Simulation summary

Formula, Space group, Case, lab value, Theory, Remark, Result
CdHgSeTe, P3m1, -3% biaxial strain in the (0001) plane, -, TPSS, -, mean atomic volume 32.2 Å^3/atom
hexagonal Sb2Te, P-3m1, under biaxial strain of -1% in the (0001) plane, -, PBE+D3(BJ), doubtful, "near-Fermi-level density of states (DOS, window half-width ≈ 0.2 eV) 0.099 states/eV per atom"
Cd1 Ni1 Pd2, Pmm2, magnetic moments reversed on every other (001) plane, -, DFT-PBE, doubtful, "near-Fermi-level density of states (DOS, window half-width ≈ 0.4 eV) 0.912 states/eV per atom"
Hf1 Mo1 N5 Ti3, R3m, -, -, SevenNet-l3i5 (machine-learned potential), without LO-TO splitting, ω_max(Γ) 576 cm-1
Al1 Ga2 P3, I-4m2, -, -, DFT-r2SCAN, -, polycrystalline transverse sound velocity 3.969 km s⁻¹; θ_D^el 479.9 K
Mg1 S3 Zn2, P3m1, -, -, MACE-MPA-0 (machine-learned potential), -, ΔE_f -1.00 eV/atom
O4 Si1 Sn1, Cmmm, under +4.5% shear between [010] and [100], -, MACE-MPA-0 (machine-learned potential), -, E_strained − E_unstrained 4.641 meV atom⁻¹; σ_shear 3.216 GPa
Ga3 In1 S1 Se3, P3m1, P = 4.5 GPa, -, PBEsol+D3(BJ), -, mean atomic volume 21.5 Å^3/atom
C4 Si1 Sn3, P-43m, -, -, RPBE, -, calculated band gap 1.75 eV
Hf2 Pt2 S7 Se1, Cm, -, -, DFT-r2SCAN, -, electron band mass 0.43 mₑ
Pt1 S5 Se1 Sn2, P3m1, -, -, DFT (LDA), -, calculated smallest valence-to-conduction band gap at the same k-point 1.154 eV
Al1 In5 P6, Pm, under biaxial strain of -0.5% in the (001) plane, -, SevenNet-0 (machine-learned potential), -, E_strained − E_unstrained 0.441 meV atom⁻¹; average in-plane stress (σ_xx + σ_yy)/2 (tensile > 0) -0.561 GPa
orthorhombic TaNi3, -, uniaxial strain ε = +1% along [001], unstrained TaNi3 (Pmmn): volume 12.34 Å³/atom (diffraction), SevenNet-0 (machine-learned potential), -, mean atomic volume 12.4 Å^3/atom
Al1 C1 N1 Zr1, P4/mmm, under biaxial strain of +0.75% in the (001) plane, -, DFT-PBEsol, -, "near-Fermi-level density of states (DOS, window half-width ≈ 0.2 eV) 0.248 states/eV per atom; E_strained − E_unstrained 1.892 meV atom⁻¹; average in-plane stress (σ_xx + σ_yy)/2 (tensile > 0) 3.786 GPa"
Ta1 Te2, -, two-dimensional (2D) nanosheet, -, DFT-PBEsol, -, average distance from each atom to its closest neighbor 2.781 Å; z_max − z_min of the atomic positions 3.653 Å; lattice parameter a 3.631 Å; average nearest-neighbor distance at the 3-coordinate Te site 2.781 Å
Sn1 Te4 W1, P2/m, -, -, DFT-r2SCAN, -, "near-Fermi-level density of states (DOS, window half-width ≈ 0.2 eV) 0.490 states/eV per atom"
Ni1 O1, P42/mmc, -, Ni1 O1 (Fm-3m): volume 9.11 Å³/atom (diffraction), PBE+U, -, mean atomic volume 9.8 Å^3/atom
Pt1 Te2, P-3m1, -, -, rSCAN, -, "near-Fermi-level density of states (DOS, window half-width ≈ 0.2 eV) 0.392 states/eV per atom"
Hf1 O4 Ti1, Pc, "biaxially strained by -2.4% in the (001) plane, cell otherwise fixed", -, PET-OMat-S (machine-learned potential), -, E_strained − E_unstrained 19.88 meV atom⁻¹; average in-plane stress (σ_xx + σ_yy)/2 (tensile > 0) -12.61 GPa
Ba1 Bi1 Hf1 Na1 O6, F-43m, -, -, DFT-PBE, doubtful, calculated band gap 1.17 eV
Ag1 Au1 Pd2, Fm-3m, at the lattice parameters of Pd2AuIn, -, DFT (LDA), -, average distance from each atom to its closest neighbor 2.746 Å; average nearest-neighbor distance at the 8-coordinate Ag site 2.746 Å
InGaSSe, P-6m2, -, -, r2SCAN+rVV10, doubtful: it includes the strain energy of another functional's geometry, ΔE_f -0.67 eV/atom
Ag2 As2 S3 Te3, Cm, under biaxial strain of +1% in the (001) plane, -, DFT-PBE, -, calculated band gap 0.00 eV
TiNbO4, Pmma, -, -, MACE-MPA-0 (machine-learned potential), -, mean atomic volume 18.5 Å^3/atom
Ge2 Ni2 Pt3 Si3, Cmmm, -, -, PBE+D3(BJ), -, ρ 10.65 g/cm3; average distance from each atom to its closest neighbor 2.419 Å; lattice parameter a 3.917 Å; unit-cell parameter b 27.53 Å; cell length c 2.696 Å; average distance from the Pt site to the atoms in its nearest-neighbour shell 2.787 Å
fcc Ni, -, -, "ordered moment 0.62 μB (for Ni, neutron scattering)", PW91, -, "near-Fermi-level density of states (DOS, window half-width ≈ 0.2 eV) 1.608 states/eV per atom; avg. Fermi velocity v_F 2.917 10⁵ m/s; spin polarization near E_F -79.05 %; largest local magnetic moment (spin contribution) 0.651 μ_B"
Hf1 Mg2 O6 Zr1, P4/mmm, -, -, DFT-r2SCAN, -, ΔE_f -2.75 eV/atom
B8 Co1 Mn1, P2/m, under biaxial strain of +3% in the (001) plane, -, DFT-PBEsol, -, "near-Fermi-level density of states (DOS, window half-width ≈ 0.2 eV) 0.420 states/eV per atom; spin polarization near E_F -0.68 %; largest local magnetic moment (spin contribution) 0.558 μ_B"
CdZnSSe, P3m1, -, -, DFT-PBEsol, -, m_h* (harmonic average over directions) 0.294 mₑ
N4 Nb1 Ta1 V2, Pmm2, under biaxial strain of +3% in the (001) plane, -, DFT-PBE, -, calculated band gap 0.00 eV
Mg2 Si1, Fm-3m, -, "density 1.94 g/cm³ (fluorite, 293 K), a = 6.338 Å (300 K)", DFT-PBEsol, -, ρ 2.016 g/cm3; average distance from each atom to its closest neighbor 2.738 Å; lattice parameter a 6.322 Å; average nearest-neighbor distance at the 8-coordinate Si site 2.738 Å
ellisite (Tl3AsS3), R3m, -, -, DFT-r2SCAN, -, calculated band gap 1.32 eV